Calculated properties

According to HSE06, Be2SeS (space group Pmc21) has a hole Fermi surface complexity factor (HSE06) of 1.3, a mh* in the lightest direction (HSE06) of 0.26 m_0, a HSE06 hole effective mass along the heaviest direction of 1.58 m_0, a minimum vertical separation between the two highest valence bands near the VBM (HSE06) of 0.18 eV, an assured HSE06 complexity factor for holes of 1.3 and an assured hole density-of-states effective mass (HSE06) of 0.62 m_0.

According to r2SCAN, Sm2MgHfO6 (space group P21/c) has an εs of 20.5.

According to HSE06, ScAlF6 (space group R-3) has a theoretical minimum direct energy gap of 9.41 eV.

At the r2SCAN+rVV10 level, YGd2KO4I2 (space group P4/mmm) (remark: the magnetic order is undecided) shows a net magnetization of 0.00 μB/atom.

According to r2SCAN, Y7CmSi8O28 (space group P1) has an E_form of -3.48 eV/atom.

According to r2SCAN, the (10-11) surface of BaCa7Mn15BeP16 (space group P3m1) (remark: may be polar) has a specific surface energy of 0.84 J/m².

At the r2SCAN+rVV10 level, Ga2S3 (space group P-3c1) shows a net magnetization of 0.00 μB/atom.

At the r2SCAN level, Zr3Sc2S9 (space group C2/m) shows a bulk elastic modulus of 43 GPa.

At the r2SCAN+rVV10 level, BiSc2Sb (space group R-3m) shows a bulk elastic modulus of 69 GPa.

As measured, Mo0.25W0.75S2 (alloy, P63/mmc) has a band gap of 2.27 eV (1 layer, 300 K, scanning tunnelling spectroscopy). At the HSE06+D3 level, W3MoS8 (space group P-6m2) shows a theoretical energy band gap of 1.24 eV.

At the r2SCAN+rVV10 level, the (001) surface of LiGdHg7Zn7Se8S8 (space group Cm) (remark: may be polar) shows a specific surface energy of 0.49 J/m².

According to HSE06, MoSn11Pb4Te16 (space group I4/mmm) has a theoretical energy band gap of 0.00 eV.

According to r2SCAN, Ti2BaRaSi3O12 (space group P213) has a cell volume per atom of 13.2 Å^3/atom.

At the r2SCAN level, lithium bismuthate (space group R-3) shows a net magnetization of 0.00 μB/atom.

At the r2SCAN level, Ag2Hg2SiSeS4 (space group P21) (no spin) shows an E_form of -0.36 eV/atom.

According to HSE06, perovskite sodium magnesium hydride has a theoretical energy band gap of 4.53 eV.

According to PBEsol, the (100) surface of LiZrNbN3 (space group Cmcm) has a work function of 3.19 eV.

According to r2SCAN, the (110) surface plane of AuBiO3 (space group Pbcm) has a specific surface energy of 0.41 J/m².

At the HSE06 level, TiTl2F6 (space group R-3m) shows a net magnetization of 0.00 μB/atom.

At the r2SCAN+U level, CdFe16Ge7O32 (space group Cm) shows a ρ of 5.52 g/cm3 and an energy above the convex hull of competing phases of 19 meV per atom.

At the r2SCAN level, the (001) surface plane of WHfC2 (space group I41/amd) shows a work function of 3.56 eV.

According to r2SCAN, Zn2YNdAs2O2 (space group R3m) has a ρ of 6.26 g/cm3 and an energy above the convex hull of competing phases of 15 meV per atom.

At the r2SCAN level, the (110) surface of LuNiSi2 (space group Cmcm) (no spin) shows a specific surface energy of 1.60 J/m².

According to r2SCAN, RuTaSi (space group Pnma) has a spin polarization P of the electric current (P < 0 for minority spin) of 0.00 %, an ωp,min over all directions of 2.51 eV, an intraband plasma frequency maximised over crystal directions of 3.80 eV, a ρ0λ of 15.9 10⁻¹⁶ Ω m², a product of bulk resistivity and mean free path along the most favourable axis of 12.1 10⁻¹⁶ Ω m² and a product of bulk resistivity and mean free path along the least favourable axis of 22.5 10⁻¹⁶ Ω m².